{"formula": "TiO2 (titanium(IV) oxide)", "sg": "#154", "case": "+0.75% (0001) biaxial strain", "measured": "unstrained TiO2 (P42/mnm): volume = 10.39 Å³/atom (300 K, diffraction)", "xc": "GFN1-xTB (tight binding)", "volume per atom [Å3/atom]": 17.1}